DFT results

| Crystal | Space group | System | Functional | Remark | Computed band gap [eV] | experiment |
|---|---|---|---|---|---|---|
| Ba3Ge2Si2Te | P21/m, No. 11 | - | r2SCAN+rVV10 | - | 1.46 | - |
| trechmannite AgAsS2 | - | - | HSE06 | - | 2.34 | AgAsS2 (phase not stated): band gap 2.08 eV (295 K, indirect, polarization perpendicular to crystal axis, indirect absorption edge) |
| AgCuSe (copper silver selenide) | Cmcm, No. 63 | - | r2SCAN | - | 0.14 | - |
| O3PdSr | Pnma, No. 62 | - | HSE06 | - | 1.28 | - |
| AsO5Ta | P21/c, No. 14 | - | HSE06 | - | 5.31 | - |
| Ag5In5O48Pd2S12 | P2/m, No. 10 | - | HSE06 | - | 0.99 | - |
| IrLa6O12 | R-3, No. 148 | - | HSE06 | - | 2.27 | - |
| pyrochlore gadolinium ruthenate | - | - | r2SCAN | - | 0.13 | - |
| CaS4Sc2 | Pnma, No. 62 | - | HSE06 | - | 2.26 | - |
| O3TlU | Pm-3m, No. 221 | - | r2SCAN | - | 1.50 | - |
| TaO(PO4) (tantalum oxyphosphate) | Pnma, No. 62 | - | evGW0 | - | 5.76 | - |
| Ba7Bi3KSe3 | R3, No. 146 | - | DD-r2SCANH with spin-orbit coupling | - | 1.31 | - |
| Ca2LiMg11N12Sr3Y | Cm, No. 8 | - | r2SCAN | - | 2.57 | - |
| Bi12HfO20 | R3, No. 146 | - | HSE06 | - | 3.50 | - |
| HfTiFe2 | Fm-3m | - | r2SCAN | - | 0.00 | - |
| CuTe (copper monotelluride) | C2/m, No. 12 | no spin | r2SCAN | - | 0.00 | - |
| Ba18BiO48V11 | Cm, No. 8 | - | HSE06 | - | 4.11 | - |
| Ni7Si | P4332, No. 212 | - | r2SCAN | - | 0.00 | - |
| CuIn3P2S2 | P-4m2, No. 115 | - | HSE06 | - | 1.02 | - |
| Lu2SiO5 | P21/c | - | HSE06 | - | 6.35 | Lu2SiO5 (C2/c): optical gap 6.6 eV (8 K) |
| Mg2RuF6 | P42/mnm | - | HSE06 | - | 4.01 | - |
| ordered Sn1.5Si0.5O6P | P1, No. 1 | - | HSE06 | - | 4.85 | - |
| K2SrBr4 | Pbam | - | HSE06 | - | 5.52 | - |
| B8Ho2OsSc | Pmc21, No. 26 | - | r2SCAN | 4f levels left out | 0.00 | - |